[EAM (force field)] FePd₃ (space group Pmmm): lowest optical phonon at the zone centre (negative if imaginary) = 90.69 cm⁻¹
[r²SCAN] MgMnSb2 (space group P4/nmm): net moment = 0.00 μB/atom
[r²SCAN] KScHf₂O₆ (space group Amm2), under an applied pressure of 10 GPa: hole mass (harmonic mean over directions) = 1.692 m_e
[GGA-PBEsol] Hf₂Ge (space group I4/mcm), +1.5% isotropic strain within the (100) plane: volume = 19.1 Å³/atom
[r²SCAN] Ba2BiNbO6 (space group I4/m): hole mass (harmonic mean over directions) = 0.389 m_e
[r²SCAN] Ge₂SiN₄ (space group I4̄2d): lattice constant a = 6.728 Å, lattice constant c = 6.610 Å, density = 5.092 g/cm³, mean distance to the nearest neighbour = 1.770 Å, shortest distance from Si to its first shell of neighbours = 1.739 Å, longest distance from Si to its first shell of neighbours = 1.739 Å
[SCAN] NaFeO2 (space group C2/m), -1% biaxial strain in the (100) plane: net moment = 0.00 μB/atom; vs expt.: unstrained NaFeO2 (R-3m): saturation moment per atom 1.25 μB (in a saturating field, pulsed-field magnetization to 25 T)
[GGA-PBEsol] TiTaRu2 (space group P4/mmm): density of states within about 0.2 eV of the Fermi level = 0.778 states/eV per atom, mean Fermi velocity = 3.471 10⁵ m/s
[GW (G0W0@PBE)] silica (SiO₂) (space group Pna2₁): computed smallest direct gap = 8.848 eV; vs expt.: SiO2 (P42/mnm): optical gap 8.75 eV (single crystal, 290 K, optical absorption threshold)
[PET-OMAD-S (machine-learned potential)] ScLiSTe (space group Pmm2): shear modulus (Hill average) = 32.96 GPa, Young's modulus (Hill average) = 81.96 GPa, Poisson's ratio (Hill average) = 0.243, longitudinal speed of sound in a polycrystal = 4.899 km/s, transverse speed of sound in a polycrystal = 2.854 km/s, elastic Debye temperature = 337.9 K
[GGA-PBE] GeSiO₄ (space group C2/m): hole mass (harmonic mean over directions) = 1.265 m_e
[rev-vdW-DF2] MgGe₂SnTe₅ (space group P3m1), -1% axial strain in the [0001] direction: computed band gap = 0.00 eV
[PET-OMat-S (machine-learned potential)] RuNiSi4 (space group R-3m): elastic constant C44 = 36.74 GPa
[LAK] RuCo₃ (space group P6̄m2), under an applied pressure of 20 GPa: net moment = 0.00 μB/atom
[GW (G0W0@PBE)] Pb2SSe (space group P4/nmm): computed band gap = 0.57 eV; vs expt.: PbS0.5Se0.5 (alloy, Fm-3m): band gap 0.33 eV (300 K)
[GGA-PBEsol] LaTiO3 (space group P3m1) (remark: doubtful): largest spin moment on one atom = 0.614 μB; vs expt.: LaTiO3 (orthorhombic, Pnma): ordered moment 0.46 μB (for Ti)